Computed values

According to GGA-PBEsol, In$_5$Ru$_4$Fe (P4/mmm) has a formation energy per atom of 0.13 eV atom⁻¹.
As measured, unstrained Mn2AlB2 (Cmmm) has a band gap of 0 eV (metallic, no gap). According to HISS, manganese aluminium boride MAB phase ((100)-plane biaxial strain: +2.4%) has a calculated bandgap of 0.00 eV.
In experiments on NiTa2O6 (P42/mnm), the volume is 11.33 Å³/atom (diffraction). According to r²SCAN, NiTa2O6 (P42/mnm) has a V/N of 11.3 Å³ per atom.
At the GGA-PBEsol level, H8Co3P2O12 (P21/c) shows a lowest Γ-point phonon frequency excluding acoustic modes (imaginary reported as negative) of 77.25 cm⁻¹.
According to AM05, AgCrTa$_2$ (P4/mmm) has an electronic density of states near the Fermi level (within about 0.2 eV) of 0.896 states/eV per atom and an average Fermi velocity of 2.798 10⁵ m/s.
According to SevenNet-0 (machine-learned potential), SnCr$_2$MnO$_6$ (R3) has a V/N of 11.3 Å³ per atom.
At the TM level, SnCo$_7$ (Fm$\bar{3}$m) (+2.4% [110] uniaxial strain) shows an electronic density of states near the Fermi level (within about 0.2 eV) of 0.887 states/eV per atom, a spin polarization ratio near the Fermi energy of -61.48 % and a maximum spin magnetic moment on a single atom of 1.792 Bohr magnetons.
Experimentally, Sc2Si2O7 (C2/m) at ambient pressure has a volume of 11.47 Å³/atom (diffraction). According to HSE, thortveitite (scandium pyrosilicate) (under 10 GPa) has a V/N of 10.9 Å³ per atom.
According to MACE-MPA-0 (machine-learned potential), TiHfSr$_2$O$_6$ (I4/m) (shear strain of +4.5% between the [001] and [110] directions) has a total energy per atom referenced to zero strain of 6.738 meV atom⁻¹ and a shear stress σ$_s$ of 4.120 GPa.
According to r²SCAN, SnZrS$_2$Se$_2$ (Cm) ((010)-plane biaxial strain: -1.5%) has a longest Sn–neighbour distance in the first coordination sphere of 2.712 Å and an ε$_{zz}$ (z normal to the (010) plane) of 0.927 %.
At the r²SCAN level, In$_2$Ge$_2$S$_7$ (Fd$\bar{3}$m) (under 2 GPa) shows a V/N of 20.0 Å³ per atom.
According to PET-OMat-S (machine-learned potential), cadmium nitride (Cd$_3$N$_2$) (R$\bar{3}$c) has a lowest Γ-point phonon frequency excluding acoustic modes (imaginary reported as negative) of 67.15 cm⁻¹.
According to GGA-PBEsol, AuAg2In4 (C2/m) has a formation energy per atom of -0.10 eV atom⁻¹.
According to HSE06+D3(BJ), Ta$_2$PtTe$_6$ (C2/m) has a calculated bandgap of 0.00 eV.
According to PET-OMat-S (machine-learned potential), V2CoAl (Immm) has an incompressibility of 178 GPa.
According to r²SCAN, Cu$_2$AgIr$_3$ (P3m1) (under biaxial strain of +1% in the (10$\bar{1}$0) plane, other dimensions fixed) has a mean nearest-neighbour distance of 2.626 Å, a d$_{min}$(Cu–first shell) of 2.533 Å and a longest Cu–neighbour distance in the first coordination sphere of 2.731 Å.